{"formula": "delta-WN", "sg": "P-6m2", "case": "under +6.75% shear between [0001] and [1-100]", "xc": "WC", "N(E) within ~0.2 eV of EF [states/eV per atom]": 0.537, "average band velocity magnitude at EF [10⁵ m/s]": 6.458}
{"formula": "InBNP", "sg": "C2/m", "xc": "rev-vdW-DF2", "calculated band gap [eV]": 0.9}
{"formula": "Ca3MgZn2N2Sb2", "sg": "Pm", "xc": "DFT-LDA", "N(E) within ~0.2 eV of EF [states/eV per atom]": 0.052}
{"formula": "Cs3NbO4", "sg": "Imm2", "case": "+1.5% biaxial strain parallel to (001)", "xc": "DFT (PBEsol)", "volume [Å^3/atom]": 26}
{"formula": "CsCl-type CoSi", "sg": "Pm-3m", "case": "spins alternating (110) planes", "xc": "WC", "total magnetic moment per atom [μ_B/atom]": 0.0}
{"formula": "C14H22CuN4", "sg": "P-1", "xc": "r²SCAN+D3(BJ)", "remark": "doubtful: two programs disagree under rVV10", "a-axis lattice constant [Å]": 7.342, "expt.": "a = 7.916, b = 8.889, c = 10.77 Å (single crystal, 173 K, single-crystal diffraction, on the paper's own axes)"}
{"formula": "In7Te", "sg": "Fm-3m", "case": "-0.75% uniaxial strain parallel to [110]", "xc": "DFT (PBEsol)", "remark": "doubtful: the k-mesh, or the interpolation on it, may be too coarse", "N(E) within ~0.2 eV of EF [states/eV per atom]": 0.382, "energy relative to the unstrained structure [meV atom⁻¹]": 0.129, "uniaxial stress (+ tensile, − compressive) [GPa]": -0.258}
{"formula": "HfS2", "sg": "R-3m", "xc": "DFT-LDA", "calculated min. direct gap [eV]": 1.654}
{"formula": "Sc3Ga2Al3P8", "sg": "Cmm2", "case": "-1.6% biaxial strain parallel to (001)", "xc": "TPSS", "calculated band gap [eV]": 0.9}
{"formula": "Hg3Pb2S2Te3", "sg": "Cm", "case": "same cell size and shape as Cd2Hg3S2Te3", "xc": "HSE06 hybrid DFT", "calculated band gap [eV]": 0.9}
{"formula": "C6H4N2Se", "sg": "P21/c", "case": "pressurized to 1.5 GPa", "xc": "r²SCAN+D3(BJ)", "calculated band gap [eV]": 3.4}
{"formula": "Cd4S3Se", "sg": "Pc", "xc": "MS1", "remark": "doubtful: it includes the strain energy of another functional's geometry", "energy relative to the Pmn21 ordering [meV atom⁻¹]": 1.015}